Computed values

Measurements on WS2 (P63/mmc) find a formation enthalpy of -259.4 kJ/mol (thermochemical tables). With r²SCAN+D4, we obtain for 2H-WS2 a ΔEf of -0.92 eV atom⁻¹. With r²SCAN+rVV10, we obtain for CuIrTe4 (P21/c) a ΔEf of -0.21 eV atom⁻¹. With r²SCAN, we obtain for Sr2[B(OH)4](PO4) (I-4) a ΔEf of -2.33 eV atom⁻¹. With r²SCANh, we obtain for Si16C15O (Pm) a ΔEf of -0.29 eV atom⁻¹. Calculations on Al38VN39 (P31m) with r²SCAN yield a ΔEf of -1.60 eV atom⁻¹. Calculations on Tm2TiO5 (Pnma) with r²SCAN yield a ΔEf of -3.81 eV atom⁻¹. With r²SCAN, we obtain for Pd11Ag24Te (P1) a ΔEf of -0.08 eV atom⁻¹. Calculations on Ge17Se2 (P21/m) with r²SCAN+rVV10 yield a ΔEf of -0.03 eV atom⁻¹. With r²SCAN+rVV10, we obtain for Ba2Ag3C8 (R-3m) a ΔEf of -0.13 eV atom⁻¹. With HSE06, we obtain for Be4Se3S (I-42m) a ΔEf of -0.99 eV atom⁻¹. With r²SCAN, we obtain for Ni5Pt6 (R-3m) a ΔEf of -0.09 eV atom⁻¹. Calculations on AgCu2SbSe4 (I-42m) with r²SCAN+rVV10 yield a ΔEf of -0.18 eV atom⁻¹. Calculations on La3Ni2Cu9 (Immm) with r²SCAN yield a ΔEf of -0.14 eV atom⁻¹. With r²SCAN+rVV10, we obtain for Ba3O2Te (Cmcm) a ΔEf of -2.51 eV atom⁻¹. Measurements on TeO3 (R-3c) find a formation enthalpy of -348 kJ/mol (298 K). Calculations on beta-TeO3 with r²SCAN yield a ΔEf of -0.93 eV atom⁻¹. When LaAl2 (Fd-3m) is measured, the formation enthalpy is -36.1 kcal/mol (298 K). Calculations on cubic Laves phase LaAl2 (Fd-3m) with r²SCAN yield a ΔEf of -0.54 eV atom⁻¹. Calculations on ZnIn2Se4 (Fd-3m) with r²SCAN+rVV10 yield a ΔEf of -0.71 eV atom⁻¹. With r²SCAN+rVV10, we obtain for La2Ga2Te (R-3m) a ΔEf of -1.28 eV atom⁻¹. Calculations on RbHfTa16Bi2 (P4mm) with r²SCAN yield a ΔEf of -0.02 eV atom⁻¹. Calculations on Mn23V2O50 (C2/m) with r²SCAN+U+rVV10 yield a ΔEf of -1.81 eV atom⁻¹. With r²SCAN+rVV10, we obtain for GdBi17Te17Se18S (P1) a ΔEf of -0.35 eV atom⁻¹. With r²SCAN, we obtain for Sr8NiFe6RhO24 (P4/mmm) a ΔEf of -2.17 eV atom⁻¹. As measured, RbBr3 (Pnma) has a formation enthalpy of -100 kcal/mol (298 K). With r²SCAN+rVV10, we obtain for RbBr3 (Pnma) a ΔEf of -1.06 eV atom⁻¹. With r²SCAN, we obtain for TiTaBi (P4/nmm) a ΔEf of -0.12 eV atom⁻¹.